Calculated properties

Compound	Space group	System	Method	Remark	Result	measured
tungstic oxide (WO3)	P-421m	-1.5% biaxial strain parallel to (100)	HSE06 hybrid DFT	-	cell parameter along the c axis 3.841 angstrom; density 6.979 g cm⁻³; average nearest-neighbour interatomic distance 1.782 angstrom; d_min(O–first shell) 1.754 angstrom; distance from oxygen to the furthest atom in its first coordination sphere 2.137 angstrom; strain along the (100) plane normal 2.537 %	unstrained WO3 (P21/c): density = 7.16 g/cm³
MgO5Zn4	I4/mmm	+1.5% biaxial strain parallel to (100)	r2SCAN meta-GGA	-	cell parameter along the c axis 21.64 angstrom; density 6.157 g cm⁻³; average nearest-neighbour interatomic distance 2.134 angstrom; d_min(O–first shell) 2.130 angstrom; distance from oxygen to the furthest atom in its first coordination sphere 2.192 angstrom; strain along the (100) plane normal -1.108 %	-
ZnInAlS4	I-4	-1.5% biaxial strain in the (100) plane	r2SCAN meta-GGA	-	cell parameter along the c axis 10.26 angstrom; density 3.554 g cm⁻³; average nearest-neighbour interatomic distance 2.296 angstrom; d_min(Zn–first shell) 2.336 angstrom; distance from zinc to the furthest atom in its first coordination sphere 2.338 angstrom; strain along the (100) plane normal 1.586 %	-
D019 Co3W	-	+3% biaxial strain parallel to (10-10)	r2SCAN meta-GGA	-	cell parameter along the c axis 4.232 angstrom; density 12.67 g cm⁻³; average nearest-neighbour interatomic distance 2.474 angstrom; d_min(W–first shell) 2.507 angstrom; distance from tungsten to the furthest atom in its first coordination sphere 2.602 angstrom; strain along the (10-10) plane normal -1.916 %	unstrained Co3W (P63/mmc): a = 5.12, c = 4.116 Å (quoted from experiment)
Y10CuAu	I4/mmm	-	r2SCAN meta-GGA	doubtful: two programs disagree under PBEsol	cell parameter along the c axis 28.56 angstrom	-
NiO3Zr	R-3	+1.5% biaxial strain parallel to (10-10)	HSE06 hybrid DFT	-	cell parameter along the c axis 14.16 angstrom; density 5.679 g cm⁻³; average nearest-neighbour interatomic distance 2.038 angstrom; d_min(O–first shell) 2.017 angstrom; distance from oxygen to the furthest atom in its first coordination sphere 2.214 angstrom; strain along the (10-10) plane normal -1.313 %	-
tetragonal barium peroxide	I4/mmm	[100] axis strained uniaxially by -3%	r2SCAN meta-GGA	doubtful: two programs disagree under PBEsol	cell parameter along the c axis 6.881 angstrom	unstrained BaO2 (C11, tetragonal, I4/mmm): a = 3.816, c = 6.851 Å
NiPd5	P-62m	-	r2SCAN meta-GGA	-	cell parameter along the c axis 4.537 angstrom	-
BiF6Sb	Amm2	-	r2SCAN meta-GGA	doubtful: two programs disagree under PBEsol	cell parameter along the c axis 8.086 angstrom	-
GaNaSe2	R-3m	-	r2SCAN meta-GGA	doubtful	cell parameter along the c axis 20.72 angstrom	-
CaCo2O6	P-31m	[11-20] axis strained uniaxially by +1.5%	r2SCAN meta-GGA	-	cell parameter along the c axis 5.010 angstrom; density 4.170 g cm⁻³; mean transverse normal strain -0.515 %	-
BeCu2S4Si	I-42m	+3% biaxial strain parallel to (100)	r2SCAN meta-GGA	-	cell parameter along the c axis 10.91 angstrom; density 3.568 g cm⁻³; average nearest-neighbour interatomic distance 2.201 angstrom; d_min(Si–first shell) 2.169 angstrom; distance from silicon to the furthest atom in its first coordination sphere 2.169 angstrom; strain along the (100) plane normal -3.372 %	-